GGA-PBE predicts that the (11-20) surface of InGaAlAs3 [P3m1] (6.2 Å film) has a surface energy per unit area of 0.57 J/m^2. GGA-PBE gives a (11-20) slab of cesium hexafluoroantimonate [R-3] (d_slab = 12.2 Å) an E_vac − E_CBM of 4.45 eV. GGA-PBEsol predicts that Li3NbS4 [P-43m] has a formation energy from the elements of -1.13 eV per atom. r²SCAN predicts that the neutral V_Al defect (site 2 of 7) in Al13Os4 [P-1] (34-site supercell) has a DOS within ~0.4 eV of EF of 0.259 states/eV per atom. HSE06@PBE predicts that the (11-20) surface of RbO3Cl [R3m] (6.1 Å film) has a calculated E_gap of 6.72 eV. LDA predicts that a (11-20) slab of MnFeNi [P3m1] (d_slab = 6.1 Å) (remark: doubtful: a missing or small moment may come from starting with too little spin, or none) has a DOS within ~0.2 eV of EF of 1.664 states/eV per atom. LDA predicts that Ga substituting for Cd in Cd2ZnCl6 [P-3m1] (12.5% Ga) (remark: doubtful: the moment doesn't fit the electron count, so bands are partly filled on this k-mesh) has a net spin magnetic moment per cell of 0.606 μ_B and a maximum spin magnetic moment on a single atom of 0.197 μ_B. PET-OMat-S (machine-learned potential) gives sederholmite (nickel selenide) a cell volume per atom of 15.4 A^3/atom. Experimentally, NiSe (P63/mmc) has a volume of 15.51 Å³/atom (diffraction). LDA predicts that a (001) slab of beta-lithium sulfate [P21/c] (d_slab = 8.0 Å) (remark: doubtful: it includes the strain energy of another functional's geometry) has a surface energy per unit area of 0.33 J/m^2. MS2 gives a (010) slab of CsRbSiBrI5 [Imm2] (d_slab = 7.9 Å) (remark: doubtful: it includes the strain energy of another functional's geometry) a surface energy per unit area of 0.08 J/m^2. LDA gives the (101) surface of RbFe2As2 [I4/mmm] (10.7 Å film) (remark: doubtful) a net magnetic moment μ of 0.43 μB per atom. revPBE gives the Al_Si defect (site 4 of 8) in SnGe3Si8 [P3m1] (on 1 of 24 sublattice sites) (remark: doubtful: it includes the strain energy of another functional's geometry) a substitution energy of 0.29 eV. revPBE+D3(BJ) predicts that a (100) slab of Ga2AsCl [Pmn21] (d_slab = 7.9 Å) (remark: doubtful: it includes the strain energy of another functional's geometry) has a surface energy per unit area of 0.41 J/m^2. r²SCAN gives a (11-20) slab of ordered Sn0.5Ge0.25Si0.25 [P3m1] (H-terminated 6.3 Å slab) a γ (relative to bulk and molecular H2) of 0.142 J/m^2. GGA-PBE predicts that CaGaN [P4/nmm] has an a-axis length of 3.598 Å and a c of 7.559 Å. In the lab, CaGaN (P4/nmm) shows a = 3.57, c = 7.558 Å (diffraction). PBE+D3(BJ) gives a nanosheet of Zn2GeP2Cl2 [C2] (number of layers: 1) (remark: doubtful) an E_vac − E_CBM of 3.75 eV. HSE predicts that a nanosheet of VCrBr6 has a maximum spin magnetic moment on a single atom of 3.098 μ_B. GGA-PBEsol gives Sc2AlGaO6 [Cm] a mass density of 4.084 g/cm³, a mean nearest-neighbour (NN) spacing of 1.859 Å, an a-axis length of 12.70 Å, a b of 3.140 Å, a c of 5.892 Å and a β (conventional cell) of 102.1 deg. GGA-PBE gives the (100) surface of anatase TiO2 [I41/amd] (7.6 Å film) a mean nearest-neighbour (NN) spacing of 1.863 Å, a z_max − z_min of the slab's atomic positions of 5.938 Å and a minimum nearest-neighbour distance of 1.795 Å. GGA-PBE gives Cr4MoW3N8 [P-3m1] (remark: doubtful) a cell volume per atom of 9.2 A^3/atom. MACE-MPA-0 (machine-learned potential) gives a (11-20) slab of Ga3PAsSb [P3m1] (d_slab = 4.0 Å) a surface energy per unit area of 0.44 J/m^2. GGA-PBE gives GaBS2 [P-6m2] (at a (0001) biaxial strain of -1.2%, indices referred to the ordered structure's axes) a calculated maximum bandgap in the neighbourhood of the Fermi energy of 1.310 eV and a calculated HOMO-LUMO energy gap ΔEHL of 1.310 eV. GGA-PBE predicts that a (0001) slab of alpha-gallium oxide (d_slab = 9.1 Å) has an ionization energy of 6.85 eV. GGA-PBE gives Ge2BiSbTe5 [Cm] a formation energy from the elements of -0.09 eV per atom. GGA-PBEsol gives a sheet of VSnSe2S2 a calculated E_gap of 0.00 eV. HSE06@PBE gives a (11-20) slab of ordered Mg0.5Zn0.5O [P3m1] (d_slab = 9.8 Å) a calculated E_gap of 3.86 eV. Experiment gives Mg0.5Zn0.5O (alloy) a band gap of 4.5 eV (film, metastable solid solution). revPBE+D3(BJ) gives the neutral V_O defect in NiAs-type barium oxide [P63/mmc] (Ba-rich limit, 36-atom supercell) (remark: doubtful: it includes the strain energy of another functional's geometry) a formation enthalpy of 0.69 eV. MACE-MPA-0 (machine-learned potential) gives CaH2GeO4 [I-42d] a formation energy from the elements of -1.99 eV per atom. PBEsol+D3(BJ)-ATM predicts that ilmenite-type lithium niobate [R-3] has a bulk elastic modulus of 96 GPa. In the lab, LiNbO3 (R3c) shows a bulk modulus of 112 GPa. r²SCAN predicts that a (11-20) slab of Mg3SSe2 [P3m1] (d_slab = 4.1 Å) has a surface energy per unit area of 0.48 J/m^2. GGA-PBE gives CaMgC4 [Cm] a formation energy from the elements of 0.17 eV per atom. LDA predicts that a neutral H interstitial in MoSi2-type Hf2Cu [I4/mmm] (under -0.8% of biaxial strain in the (001) plane, 27-atom cell) has a DOS within ~0.4 eV of EF of 0.616 states/eV per atom.